First-principles data

formula  space group  system  theory  remark  result  experiment
monoclinic Li5H4F  #12  -  PET-MAD-S 1.6 (machine-learned potential)  without LO-TO splitting  highest Γ-point phonon frequency 1093 cm-1  -
Ca3Cd2Cu2As4  P-3m1  -  PBEsol  without LO-TO splitting  highest Γ-point phonon frequency 238 cm-1  -
tetragonal MnPtCu2  #139  under uniaxial strain of +3% in the [110] direction  r2SCAN  -  mean lateral strain ε_lat -1.011 %  -
A15 trichromium silicide  -  biaxially strained by -3.6% in the (001) plane  PET-OMat-S (machine-learned potential)  -  average volume per atom 11 Å3/atom  unstrained Cr3Si (Pm-3n): volume = 11.81 Å³/atom (diffraction)
La2Cr2O3Se2  I4/mmm  -  LAK  not the ground state  net spin moment 0.9 μB/atom  -
Lu2Sc2N2O3  Cm  -  PBEsol  -  static dielectric constant ε_0 21  -
tetragonal CaPdCuGe2  #119  -  LAK  -  E_form -0.5 eV atom⁻¹  -
tetragonal AcZn2VN4  #121  under uniaxial strain of +2% in the [001] direction  MN15  -  theoretical band gap 4.0 eV  -